Calculated properties

| Formula | Space group | System | Method | Remark | Result | measured |
|---|---|---|---|---|---|---|
| AuRh₂Zr | P4/mmm, No. 123 | - | PET-OMat-S (machine-learned potential) | without LO-TO splitting | highest optical phonon frequency at Γ 191 cm-1 | - |
| Hg₂CuBSe₄ | I4̄, No. 82 | - | r2SCAN | without LO-TO splitting | highest optical phonon frequency at Γ 536 cm-1 | - |
| LaYCdZn | P4mm | - | N12 | without LO-TO splitting | highest optical phonon frequency at Γ 137 cm-1 | - |
| ZrRhPdCu | Pmmm | - | r2SCAN | - | λ_e-ph 0.111; electron mean free path λ (300 K) 30.05 nm | - |
| In₇As₂P₅ | R3m, No. 160 | - | r2SCAN | - | CBM effective mass 0.05 m0 | - |
| W₂ZrTa₃ | P4/mmm, No. 123 | on the lattice of Ta3NbW2 | HSE12 | - | average DOS within approximately ±0.2 eV of the Fermi level 0.701 states/eV per atom | - |
| CrP₂ | P6₃/mmc, No. 194 | - | PET-OMat-S (machine-learned potential) | - | isotropic shear modulus μ (Hill approximation) 70.12 GPa; aggregate Young's modulus Y (VRH) 177.7 GPa; elastic constant C11 153.9 GPa; elastic constant C12 82.69 GPa; elastic constant C13 88.95 GPa; elastic constant C33 414.0 GPa | - |
| ZnNa₂Cl₄ | Cmmm, No. 65 | - | LDA | - | calculated minimum direct band gap 3.930 eV | - |
| AlTiMg₂ | F222, No. 22 | - | PBEsol+SOC | - | average DOS within approximately ±0.4 eV of the Fermi level 1.106 states/eV per atom; maximum local spin moment 0.514 Bohr magnetons; maximum absolute site-resolved orbital moment m_orb 0.017 Bohr magnetons | - |
| WTi₃CN | Imm2, No. 44 | - | r2SCAN | - | D_calc 7.657 g cm⁻³; nearest-neighbor distance averaged over all atoms 2.043 Å; unit-cell parameter a 4.132 Å; b lattice parameter 4.266 Å; cell parameter along the c axis 8.696 Å; mean W-site bond distance (CN = 3) 2.061 Å | - |
| NaInCl4 | I-4 | - | r2SCAN | - | lowest optical phonon frequency at Γ (imaginary shown as negative) 35.68 cm-1 | - |
| PNO₂F₆ | Cmmm, No. 65 | at 0.5 GPa | HSE06+D3 | doubtful: two programs disagree under rVV10 | volume 11.8 Å^3/atom | - |
| ordered Rb₀.₅K₀.₅TlAu₂Te₂ | C2/m, No. 12 | - | r2SCAN | without LO-TO splitting | highest optical phonon frequency at Γ 149 cm-1 | - |
| Pd₅Hf | P2/m, No. 10 | - | PBEsol | - | calculated electronic band gap 0.00 eV | - |
| Hf2ZnN | P63/mmc | at 1.5 GPa | HSE06 | - | volume 15.6 Å^3/atom | - |
| α-W₂C | P3̄m1, No. 164 | - | HSE06 | - | average DOS within approximately ±0.2 eV of the Fermi level 0.377 states/eV per atom; mean Fermi velocity ⟨v_F⟩ 8.219 10⁵ m/s | - |
| Co2C | Pnnm | - | PET-OMat-S (machine-learned potential) | - | lowest optical phonon frequency at Γ (imaginary shown as negative) 123.4 cm-1 | - |
| Zn4SSe2Te | Pmm2 | - | optB86b-vdW | - | CBM effective mass 0.10 m0 | - |
| Hf3TiRh2 | P4mm | - | PBEsol | - | lowest optical phonon frequency at Γ (imaginary shown as negative) 65.15 cm-1 | - |
| MgPbP2 | I-42d | on the lattice of MgGeP2 | GLLB-SC | - | calculated electronic band gap 1.44 eV | - |
| VLiO₃ | Cm, No. 8 | - | PBEsol | - | formation energy -2.35 eV atom⁻¹ | - |
| Nb₂C | P3̄m1, No. 164 | - | r2SCAN | - | volume 14.1 Å^3/atom | - |
| MnEuSbF | Pmmn, No. 59 | at 4.5 GPa | PET-OMat-S (machine-learned potential) | - | volume 18.5 Å^3/atom | MnEuSbF (P4/nmm) at ambient pressure: volume 21.93 Å³/atom (293 K, diffraction) |
| Ga2Al3P3Sb2 | R3m | - | vdW-DF-cx | - | calculated electronic band gap 0.00 eV | - |
| In₂TaTi₃ | P4/mmm, No. 123 | at 2.5 GPa | MACE-MPA-0 (machine-learned potential) | - | volume 18.4 Å^3/atom | - |
| Mg5SSe4 | I4/mmm | - | r2SCAN | without LO-TO splitting | highest optical phonon frequency at Γ 326 cm-1 | - |
| Zr3Mo | Immm | - | SevenNet-0 (machine-learned potential) | doubtful: it relaxed to a cell whose proportions differ from the given one's by over 8% | formation energy 0.01 eV atom⁻¹ | - |
| BiLiCs₂Cl₆ | Fm3̄m, No. 225 | - | HSE06 | - | unit-cell parameter a 10.68 Å; D_calc 3.791 g cm⁻³; nearest-neighbor distance averaged over all atoms 2.867 Å | - |
| Nb3Ru4Ir | I4/mmm | - | r2SCAN | - | formation energy -0.20 eV atom⁻¹ | - |
| InCdRh | Imma, No. 74 | - | HSE06 | - | formation energy -0.44 eV atom⁻¹ | - |
| δ′-NbN | P6₃/mmc, No. 194 | +1.5% uniaxial strain along [1-100] | HSE06 | - | lowest optical phonon frequency at Γ (imaginary shown as negative) 170.4 cm-1 | - |
| 27R-SiC | - | - | HSEsol | - | calculated electronic band gap 2.87 eV | SiC (6H, P63mc): band gap 3.0 eV (300 K, indirect) |